At the HSE03 level, ScAlN2 (P4/nmm) (+2.4% biaxial strain in the (001) plane) shows a calculated smallest direct gap of 1.057 eV.
At the PET-OMAD-S (machine-learned potential) level, ordered Ga0.5Al0.5Sb (I-42d) shows a volume per atom of 28.8 Å3/atom.
Experimentally, CaAuSb (P63/mmc) has a volume of 23.85 Å³/atom (diffraction). According to DFT-LDA, CaAuSb (calcium gold antimonide) (F-43m) has a volume per atom of 24.2 Å3/atom.
According to r²SCAN, RbSe2 (rubidium selenide) (I4/mmm) has a (ρλ)_ab of 36.06 10⁻¹⁶ Ω m² and an out-of-plane (c-axis) ρλ product of 10.56 10⁻¹⁶ Ω m².
According to GGA-PBEsol, TiRu2 (Cmmm) has a density of 9.861 g cm⁻³, a mean nearest-neighbour (NN) spacing of 2.625 angstrom, a lattice parameter a of 3.855 angstrom, a b-axis lattice constant of 11.79 angstrom, a length of lattice vector c of 3.706 angstrom and an average distance from the Ru site to its 12 nearest neighbors of 2.701 angstrom.
Measurements on unstrained AlSb (zincblende, F-43m) find a smallest direct gap of 2.22 eV. According to HSEsol, aluminium antimonide (AlSb) (F-43m) (-3% [110] uniaxial strain) has a calculated smallest direct gap of 2.195 eV.
When LaZn (Pm-3m) is measured, the volume is 26.37 Å³/atom (diffraction). At the GGA-PBE level, LaZn intermetallic (Pm-3m) shows a volume per atom of 26.7 Å3/atom.
According to PET-OMAD-S (machine-learned potential), HfZrAlN3 (hafnium zirconium aluminum nitride) (I4mm) has a compression modulus of 241 GPa.